| Crystal | Space group | System | Functional | Remark | Electron-phonon resistivity at 300 K [μΩ-cm] | expt. |
|---|---|---|---|---|---|---|
| shandite Ni3Sn2S2 | - | - | DFT-PBEsol | - | 42.7 | resistivity = 40 μΩ cm (polycrystal, 98% dense, 300 K, Linseis LSR3-800) |
| indium metal | #139 | -1.2% axial strain in the [100] direction | DFT-PBEsol | - | 7.7 | unstrained In (I4/mmm): resistivity = 8.37 μΩ cm (293 K, handbook value) |
| rock-salt lanthanum monosulphide | #225 | - | DFT-r2SCAN | - | 18.2 | resistivity = 25 μΩ cm (295 K) |
| Pt | Fm-3m | - | DFT-PBEsol | - | 8.3 | resistivity = 10.6 μΩ cm (wire) |
| AlB2-type vanadium diboride | - | +1.5% axial strain in the [11-20] direction | DFT-r2SCAN | - | 8.4 | unstrained VB2 (P6/mmm): resistivity = 16 μΩ cm |
| φ-AgIn2 | - | - | DFT-PBEsol | - | 10.3 | - |
| CaCu5-type LaCu5 | - | - | DFT-PBEsol | - | 22.5 | - |
| Cu | Fm-3m | -2.4% biaxial strain in the (001) plane | DFT-r2SCAN | - | 1.7 | unstrained Cu (fcc, Fm-3m): resistivity = 1.7 μΩ cm (bulk) |
| B1 hafnium(IV) carbide | - | -1% isotropic strain within the (001) plane | DFT-PBEsol | - | 12.8 | unstrained HfC (Fm-3m): resistivity = 39 μΩ cm (298 K) |
| BaAu2 | #191 | - | DFT-PBEsol | - | 18.9 | - |
| AlB2-type scandium diboride | #191 | - | DFT-r2SCAN | - | 8.7 | resistivity = 15 μΩ cm (295 K) |
| yttrium monoselenide | #225 | lattice fixed to that of YS | DFT-PBEsol | doubtful | 15.9 | - |
| rock-salt zirconium(III) nitride | #225 | (001) biaxial strain, ε∥ = -3%, ε⊥ = 0 | DFT-r2SCAN | - | 11.5 | unstrained ZrN (Fm-3m): resistivity = 21.1 μΩ cm (298 K) |
| rock-salt hafnium(III) nitride | - | - | DFT-r2SCAN | - | 15.9 | resistivity = 33 μΩ cm (rock-salt, bulk, approximate) |
| Pt2Al3 | #164 | +3% isotropic strain within the (0001) plane | DFT-r2SCAN | - | 7.3 | - |
| AlB2-type TiB2 | P6/mmm | - | DFT-PBEsol | - | 6.5 | resistivity = 6.6 μΩ cm (single crystal, 298 K, four-point ac impedance) |